Computed values

Task: estimate the GGA-PBEsol result for orthorhombic Pb2CdAuO6 (Cmmm).
Answer: density 9.41 g/cm³ and states at Fermi level 0.15 per eV per atom

Task: estimate the r2SCAN meta-GGA result for VO2F (Cc).
Answer: electronic permittivity 5.15

Task: estimate the r2SCAN meta-GGA result for orthorhombic NbSbO4 (Pna21).
Answer: volume 13.6 Å³ per atom
As measured, it has a volume of 13.47 Å³/atom (diffraction).

Q: What does r2SCAN meta-GGA give for orthorhombic K2UO4 (Pbam)?
A: The net moment is 0.00 μB per atom.